crystal  space group  case  method  remark  mean atomic volume [Å³/atom]  observed
ordered Mg0.5Zn0.5O  R3m  +1.2% isotropic strain within the (10-10) plane  DFT (r2SCAN)  -  12  -
Au2CrO2  P-3m1  -  r²SCAN+rVV10  -  13  -
TlI  Fm-3m  -  PBEsol+SOC  -  40  TlI (Pm-3m): volume 36.99 Å³/atom (diffraction)
Y2CS  R-3m  -  hybrid DFT (HSE06)  -  19  -
omega-Nb  P6/mmm  ε_[1-100] = +1.5%, uniaxial  DFT (r2SCAN)  -  18  unstrained Nb (Im-3m): volume 18.07 Å³/atom (diffraction)
niggliite (PtSn)  -  -  DFT (r2SCAN)  -  20  volume 19.78 Å³/atom (diffraction)
LaCuAl3  I4mm  -  DFT (PBEsol)  -  19  -
WH  P6_3/mmc  -3% isotropic strain within the (0001) plane  LAK  -  9  -
ScCoAgZn  Imm2  -  DFT (r2SCAN)  -  16  -
La2NiZn  Amm2  -  SevenNet-l3i5 (machine-learned potential)  doubtful: it relaxed to a cell whose proportions differ from the given one's by over 8%  25  -
SrSnS2  P4/mmm  -  HSEsol  -  25  -
BaCu2SiSe2Te2  C2  -  r²SCAN+rVV10  -  27  -